Measurements on LiCuS (phase not stated) find an optical gap of 2.5 eV (assuming forbidden direct transition, sputtered film, optical transmission and reflection).
Q: What does HSE give for LiCuS (P4/nmm)?
A: The calculated band gap is 2.47 eV.

Task: estimate the HSE result for Pa2ZrO5S2 (P3m1).
Answer: calculated least direct gap 2.67 eV

Q: What does r2SCANh give for Ag$_2$WS$_4$ (I$\bar{4}$2m)?
A: The volume is 25.7 Å³/atom.

Q: What does r²SCAN give for CaO$_2$ (Pnma)?
A: The volume is 12.7 Å³/atom.

Q: What does r²SCAN give for ordered Rb$_{0.5}$Na$_{0.5}$FeO$_2$ (P2$_1$)?
A: The density is 3.92 g/cm³, the energy above competing phases is 22 meV/atom and the cohesive energy is 4.58 eV/atom.

Q: What does a fit to the RPA's screening (on r2SCAN's bands) give for stibnite Sb$_2$S$_3$ (Pnma)?
A: The inverse range of the screening is 1.24 Å⁻¹.

Q: What does r2SCAN+U+rVV10 give for CrO (Cccm)?
A: The density is 4.85 g/cm³.

Task: estimate the PET-OMat corrected by r2SCAN, by classical dynamics at 300 K result for BaSm$_2$PtO$_5$ (P4/mbm).
Answer: linear thermal expansion at 300 K in dynamics under a potential corrected by DFT 12.6 10⁻⁶/K

Q: What does r²SCAN give for KIn$_3$S$_4$ (I422)?
A: The volume is 25.5 Å³/atom.

When Ho2S3 (monoclinic, P21/m) is measured, the band gap is 2.58 eV.
Q: What does HSE give for Ho$_2$S$_3$ (P6$_3$22) (remark: 4f levels left out)?
A: The calculated least direct gap is 2.17 eV.

Q: What does r2SCAN+U give for CoTaO₄ (Cmm2, orthorhombic)?
A: The formation energy is -2.30 eV/atom.

Q: What does r²SCAN give for LaOsSn (C2/m)?
A: The net magnetic moment is 0.00 μB/atom.

Task: estimate the r2SCAN+U result for BeCo$_4$O$_5$ (I$\bar{4}$m2).
Answer: calculated least direct gap 2.29 eV

When LiBO2 (P21/c) is measured, the optical gap is 7.56 eV (vacuum-UV transmission cutoff).
Q: What does HSE give for LiBO$_2$ (Pmc2$_1$)?
A: The calculated band gap is 8.44 eV.

Task: estimate the r²SCAN result for CsUOCl4 (P4/m).
Answer: formation energy -2.46 eV/atom

Q: What does GGA-PBE give for LaTiGe (I4/mmm)?
A: The calculated band gap is 0.00 eV.